Mg2SiTe4 in I-42m | revTPSS | volume 34.4 Å³ per atom
Ta8Co in I4/mmm, (001) plane strained biaxially by -2% | r2SCAN+rVV10 | volume 16.6 Å³ per atom
Sc5YGaN7 in R3m | PET-OMat-S (machine-learned potential) | volume 11.7 Å³ per atom
VWO4 in Pmc2_1 | DFT (PBEsol) | volume 11.3 Å³ per atom
C14H22CuN4 in P-1, at 1 GPa | HSE06+D3(BJ) (remark: doubtful: the cell isn't fully relaxed) | volume 7.7 Å³ per atom [experimental value: C14H22CuN4 (P-1) at ambient pressure: volume 8.91 Å³/atom (173 K, diffraction)]
KIn6 in Pm-3m | N12 | volume 47.3 Å³ per atom
ordered AlP0.4As0.6 in I-4m2, P = 4 GPa | PET-MAD-S 1.6 (machine-learned potential) | volume 20.9 Å³ per atom
Fe3Ru4Si in I4/mmm | PET-OMat-S (machine-learned potential) | volume 12.9 Å³ per atom
Na2LiSbSe4 in I-4 | WC (remark: doubtful: it relaxed to a cell whose proportions differ from the given one's by over 8%) | volume 26.6 Å³ per atom
C3H3BrN2O3 in P21/m, at 6 GPa | HSE06+D3 | volume 9.5 Å³ per atom
TaAu2 in Immm | PET-OMat-S (machine-learned potential) | volume 17.5 Å³ per atom
LiHoO2 in R-3m | DFT (r2SCAN) | volume 12.0 Å³ per atom
Sc2GeSe in P3m1 | DFT (r2SCAN) | volume 21.2 Å³ per atom
ZrTaNbSb in I4/mmm | r2SCAN+D3(BJ)-ATM | volume 19.7 Å³ per atom
ordered MgGa0.5Al1.5O4 in R3m | DFT (r2SCAN) | volume 9.6 Å³ per atom
Ba3SrFe2S9 in P3m1 | DFT (r2SCAN) (remark: not the ground state) | volume 25.7 Å³ per atom
ordered Cd0.25Zn0.75S in I-42m | SOGGA | volume 20.3 Å³ per atom
C12H16Cl2AuN4O2 in P-1, +1.6% biaxial strain in the (001) plane | r2SCAN+D3(BJ) | volume 10.2 Å³ per atom
orthorhombic AgCNS | DFT (PBEsol) | volume 19.6 Å³ per atom [experimental value: volume 20.16 Å³/atom (diffraction)]
CuHg2AlTe4 in Pmn21, -2% uniaxial strain along [100] | DFT (PBEsol) | volume 30.2 Å³ per atom
LaCe2SnO in P4/mmm | DFT (r2SCAN) (remark: doubtful) | volume 24.8 Å³ per atom
Fr3RbCu4 in Pmmm, (001) plane strained biaxially by -1% | DFT (PBEsol) | volume 35.4 Å³ per atom
HfAuNi4 in F-43m | PET-OMat-S (machine-learned potential) | volume 13.1 Å³ per atom
SnGe in P63mc | DFT (LDA) | volume 27.2 Å³ per atom
MoRh in Amm2 | DFT (r2SCAN) | volume 14.7 Å³ per atom
ZnV2O2F8 in C2/m, P = 1 GPa | rev-vdW-DF2 | volume 13.7 Å³ per atom
C10H7P3 in P-1 | rVV10 | volume 12.3 Å³ per atom
ordered ZrSe0.75S0.25 in C2 | hybrid DFT (HSE06) | volume 19.2 Å³ per atom
ordered Hf0.75Zr0.25Ru in C2/m | DFT (PBEsol) | volume 16.6 Å³ per atom
Rh2Pd2SbAs in P4mm, -2% uniaxial strain along [110] | DFT (PBEsol) | volume 16.1 Å³ per atom
CaAg2SnTe4 in I-42m | DFT (r2SCAN) | volume 36.0 Å³ per atom
ordered AgAl0.5Ga0.5Se2 in I-4 | PET-MAD-S 1.6 (machine-learned potential) | volume 24.7 Å³ per atom